Calculated properties

crystal  space group  system  functional  result  experiment
cubic SnO2  Pa-3  +2% biaxial strain in the (111) plane, other dimensions held  PBE0@PBE  computed direct band gap 1.656 eV  SnO2 (P42/mnm): band gap = 3.6 eV (n-type)
YAlO3 (yttrium aluminum oxide)  R32  -  GW (G0W0@PBE)  computed bandgap energy 5.97 eV  -
GaAlTe2 (gallium aluminum telluride)  -  free-standing 2D crystal, +1.6% biaxial strain in its plane  PBEsol  computed direct band gap 1.960 eV  -
SnSSe  P-3m1  -2.4% biaxial strain in the (0001) plane, other dimensions held  PBE+D3(BJ)  strain energy 13.26 meV/atom; average of the two in-plane principal stresses (tension taken as positive) -3.888 GPa  -
Tl3SbCl6  Fm-3m  at 6 GPa  PBE  volume 29.5 Å^3/atom  -
CuFeSe2 (copper iron selenide)  P-42m  -1.5% biaxial strain in the (001) plane  SevenNet-0 (machine-learned potential)  volume 20.4 Å^3/atom  unstrained CuFeSe2 (P-42c): volume = 21.12 Å³/atom (diffraction)
Al6Sb5As  Pm  +3% uniaxial strain along [100]  PBEsol  unit-cell parameter a 7.677 Å; unit-cell parameter b 4.269 Å; cell length c 10.47 Å; crystal density 4.092 g/cm^3; mean nearest-neighbour distance 2.613 Å; minimum first-shell distance around Al 2.488 Å  -
ScGaN2 (scandium gallium nitride)  P3m1  -  PW91  volume 13.3 Å^3/atom  -
BaAgAs (barium silver arsenide)  P6_3/mmc  -  HSEsol  computed bandgap energy 0.52 eV  -
In5GaP6  P31m  -  r²SCAN  volume 24.8 Å^3/atom  -
wurtzite GaSb  P6_3mc  -  PBE  minimum optical phonon frequency ω_min at the Γ point (imaginary modes negative) 37.71 1/cm  -
AlB3N4  P-6m2  -  rev-vdW-DF2  density of states within about 0.4 eV of the Fermi energy 0.147 states/eV per atom  -
MgGeN2  R-3m  -  PBE  bulk modulus B_0 177 GPa  -
intermetallic HfMn6Sn6  P6/mmm  +1.5% biaxial strain in the (0001) plane, other dimensions held  WC  computed bandgap energy 0.00 eV  -
TiCoSi  P-62m  +1% biaxial strain in the (0001) plane  revPBE  density of states within about 0.2 eV of the Fermi energy 0.883 states/eV per atom; strain energy 2.840 meV/atom; average of the two in-plane principal stresses (tension taken as positive) 2.374 GPa  -
VNbSe4  P21/c  -  PBEsol  net magnetization 0.26 Bohr magnetons per atom  -